Computed values

With AM05, we obtain for RhPt₃ (space group P4/mmm) a ΔEf of -0.01 eV per atom.

Calculations on MgSiO₃ (space group C2/m) with LAK (remark: doubtful: it includes the strain energy of another functional's geometry) yield a ΔEf of -3.08 eV per atom. In the lab, MgSiO3 (enstatite, Pbca) shows a formation enthalpy of -3.2109 eV/atom (298 K).

With MACE-MPA-0 (machine-learned potential), we obtain for Ca₁₀MgCd (space group I4/mmm) a ΔEf of -0.08 eV per atom.

With PET-MAD-S 1.6+D3(BJ) (machine-learned potential), we obtain for In₃Ga₃N₄As₂ (space group P3m1) a ΔEf of -0.17 eV per atom.

Calculations on K₂CdGeS₄ (space group I4̄) with HSE yield a ΔEf of -0.96 eV per atom.

With GGA-PBEsol, we obtain for LaIrGa₃ (space group I4mm) a ΔEf of -0.67 eV per atom.

Calculations on VCoGe (space group F4̄3m) with GGA-PBEsol yield a ΔEf of -0.45 eV per atom.

Calculations on Ni₂In₃ (space group P3̄m1) with GGA-PBEsol yield a ΔEf of -0.20 eV per atom. Experiment gives Ni2In3 (P-3m1) a formation enthalpy of -104 kJ/mol (at 298 K).